V4SeTe7 (No. 156)
functional: rev-vdW-DF2
volume: 24.5 Å³/atom

Ni4GeSi3 (R3)
functional: LDA
volume: 11.2 Å³/atom

TiMoN (No. 5)
functional: PET-OMat-S (machine-learned potential)
volume: 12.3 Å³/atom

CaPbO2 (No. 51)
functional: MACE-MPA-0 (machine-learned potential)
volume: 17.1 Å³/atom

SnSi7 (No. 6)
functional: LAK
volume: 22.2 Å³/atom

ZnCdSn2O6 (No. 146)
functional: GGA-PBE
volume: 12.9 Å³/atom

PbSrNb2O6 (No. 123), +2.4% biaxial strain in the (001) plane
functional: r²SCAN
volume: 13.7 Å³/atom

pyrite-type OsS2 (No. 205)
functional: PET-MAD-S 1.6 (machine-learned potential)
volume: 15.0 Å³/atom
experiment: volume 14.79 Å³/atom (diffraction)